DFT-LDA run on rocksalt InN finished: calculated lowest direct band-gap energy E_dir = 1.250 eV; vs experimental value: InN (P63mc): band gap = 0.7 eV (photoluminescence)
evGW0@r²SCAN run on ordered Rb2Na0.5Li0.5BP2 (space group Cm), on the lattice of K4NaLiB2P4 finished: calculated lowest direct band-gap energy E_dir = 3.324 eV, median optical excitation energy = 6.540 eV
TASK run on Rb2SnH5F (space group I4mm), +2.25% uniaxial strain along [100] finished: calculated lowest direct band-gap energy E_dir = 3.995 eV
evGW0@r²SCAN run on BaSrSc4O8 (space group F-43m) finished: calculated lowest direct band-gap energy E_dir = 6.130 eV
DD-RSH-CAM run on TiS2O6 (space group P-3m1), on the lattice of ZrS2O6 finished: calculated lowest direct band-gap energy E_dir = 3.884 eV, median optical excitation energy = 6.851 eV
HSE06+D3(BJ) run on C5H13N3O3 (space group P-1) finished: calculated lowest direct band-gap energy E_dir = 5.795 eV
r²SCANh run on ordered RuSi0.75Ge0.25 (space group R3), +2.4% uniaxial strain along [1-100], other dimensions held finished: calculated lowest direct band-gap energy E_dir = 0.750 eV
HSE06 hybrid DFT run on Na2Ba2UO2S4 (space group P-1), +3.6% uniaxial strain along [001], other dimensions held finished: calculated lowest direct band-gap energy E_dir = 2.754 eV, mh* (harmonic average over directions) = 1.709 m₀
TASK run on ordered Si0.5Ge0.375Sn0.125 (space group Cmm2) finished: calculated lowest direct band-gap energy E_dir = 0.564 eV
DFT-LDA run on Mg4TiSnO8 (space group P-1), -1.5% biaxial strain in the (001) plane finished: calculated lowest direct band-gap energy E_dir = 2.554 eV
HSE06@PBE run on Cd2As3I (space group C2/c), +1% biaxial strain in the (010) plane finished: calculated lowest direct band-gap energy E_dir = 1.729 eV
HLE16 run on Cs2InBiI6 (space group Fm-3m), +3% biaxial strain in the (111) plane finished: calculated lowest direct band-gap energy E_dir = 1.407 eV
DD-r²SCANH run on TlCu2BiCl6 (space group R-3) finished: calculated lowest direct band-gap energy E_dir = 4.074 eV
HSE06 hybrid DFT run on LaLu2NbO7 (space group Cmcm) finished: calculated lowest direct band-gap energy E_dir = 4.511 eV
HSE06 hybrid DFT run on MgSc2SiN4 (space group I-42m), on the lattice of MgGa2SiN4 finished: calculated lowest direct band-gap energy E_dir = 4.216 eV
HSE06+D3(BJ) run on P4SeO7 (space group P-1) finished: calculated lowest direct band-gap energy E_dir = 4.561 eV
MS-PBEl run on GeC (space group P3m1) finished: calculated lowest direct band-gap energy E_dir = 3.514 eV
B3PW91 run on Sc2CuAgO4 (space group P-6m2) finished: calculated lowest direct band-gap energy E_dir = 3.967 eV
ωB97X run on K4CuAgSbBi (space group Cm), +1% uniaxial strain along [001] finished: calculated lowest direct band-gap energy E_dir = 5.597 eV
DFT (PBEsol) run on ordered K3Zn0.5Cd0.5H5 (space group I-42m), +2% biaxial strain in the (001) plane finished: calculated lowest direct band-gap energy E_dir = 3.490 eV
HSE06 hybrid DFT run on Cd4MgHgSe4Te2 (space group Pmm2), at 3 GPa finished: calculated lowest direct band-gap energy E_dir = 1.264 eV
r2SCAN meta-GGA run on Sr2TeSeV4O16 (space group C2/m), +1.5% uniaxial strain along [100] finished: calculated lowest direct band-gap energy E_dir = 1.780 eV
MS-B86bl run on ZrSiS4 (space group I41/amd), at 2 GPa finished: calculated lowest direct band-gap energy E_dir = 2.066 eV
HSE06 hybrid DFT run on orthorhombic tridymite (SiO2) (space group C222_1) finished: calculated lowest direct band-gap energy E_dir = 7.421 eV; vs experimental value: SiO2 (P42/mnm): optical gap = 8.75 eV (single crystal, 290 K, optical absorption threshold)
DFT (PBEsol) run on ordered MgZr0.5Ti0.5O3 (space group R3), -2.4% biaxial strain in the (11-20) plane finished: calculated lowest direct band-gap energy E_dir = 3.631 eV
DD-PBE0 run on ordered Ga0.2Al0.8As0.4Sb0.6 (space group I-4m2), -1.5% biaxial strain in the (001) plane finished: calculated lowest direct band-gap energy E_dir = 1.466 eV
DD-r²SCANH run on Nb2Co2SiGe (space group P-4m2), -2.4% uniaxial strain along [001] finished: calculated lowest direct band-gap energy E_dir = 1.598 eV
HSE06+D3 run on InGaSSe (space group R3m), -0.8% biaxial strain in the (0001) plane finished: calculated lowest direct band-gap energy E_dir = 1.758 eV, total energy per atom referenced to zero strain = 1.281 meV/atom, average in-plane normal stress (+ tensile, − compressive) = -0.901 GPa
GW (G0W0@r²SCAN) run on Al3In3Se2S4 (space group P1) finished: calculated lowest direct band-gap energy E_dir = 1.043 eV
HSE06 hybrid DFT run on CsH5P2O8 (space group P-1), +1.5% biaxial strain in the (100) plane finished: calculated lowest direct band-gap energy E_dir = 7.656 eV
HSE06 hybrid DFT run on CsRb4CuSb2 (space group R-3m) finished: calculated lowest direct band-gap energy E_dir = 1.633 eV
HSE06 hybrid DFT run on W2N3I3 (space group Pm), on the lattice of U2N3I3 finished: calculated lowest direct band-gap energy E_dir = 0.984 eV